DFT results

1. Au1 Cu2 Hf3 (space group P4/mmm): DFT (r2SCAN) volume per atom 17.5 A^3/atom
2. Cu5 Zn1 (space group P4/mmm): DFT (PBEsol) volume per atom 11.6 A^3/atom
3. Br1 Cl1 Cs2 (space group P4/mmm): PET-MAD-S 1.6 (machine-learned potential) volume per atom 45.8 A^3/atom
4. Mg1 N2 Zr1 (space group R-3m): DFT-LDA volume per atom 11.0 A^3/atom
5. Cl4 S1 W1 (space group P-1): r2SCAN+D3(BJ) volume per atom 25.9 A^3/atom; vs observed: volume = 26.27 Å³/atom (diffraction)
6. LiTiPdAl (space group F-43m): DFT (r2SCAN) volume per atom 14.4 A^3/atom
7. Al1 O6 Sr2 Ti1 (space group Fm-3m): TM volume per atom 11.5 A^3/atom
8. Ga1 S1 Sc2 (space group C2/m): DFT (r2SCAN) volume per atom 19.2 A^3/atom
9. In4NSb3 (space group Pmm2): DFT (r2SCAN) volume per atom 29.1 A^3/atom
10. Pd2 Si3 (space group P63/mmc), +1.2% [0001] uniaxial strain: rev-vdW-DF2 volume per atom 16.2 A^3/atom
11. Au2 Ni1 Zn1 (space group I-4m2): DFT (r2SCAN) volume per atom 14.7 A^3/atom
12. Ba1 F6 Fr2 Pb1 (space group R3): B3LYP+SOC volume per atom 25.2 A^3/atom